First-principles data

BaHgS2 (Pmc21) / r²SCAN / volume: 28.4 Å³/atom; vs lab value: volume 27.86 Å³/atom (296 K, diffraction)